First-principles data

In experiments on MgTe (F-43m), the band gap is 3.67 eV (2 K). PBE0@PBE predicts that cubic MgTe (F-43m) has a calculated widest gap near the Fermi level of 3.843 eV and a calculated gap between filled and empty levels of 3.843 eV.
DFT (PBEsol) predicts that the (010) surface of InScN2 (Cm) (3.5 Å film) has an electron affinity of 3.01 eV.
AM05 predicts that the (100) surface of CrCTe (Pmn21) (6.8 Å film) has a density of states within about 0.2 eV of the Fermi level of 0.295 states/eV per atom, a spin polarisation near the Fermi level of 92.80 % and a largest spin moment on one atom of 2.237 μB.
DFT (PBE) predicts that substitutional Si on the As site (Si_As) (site 2 of 3) in monoclinic ordered GaP0.4As0.6 (Cm) (site fraction 1/9) (remark: doubtful) has a substitution energy of 1.27 eV.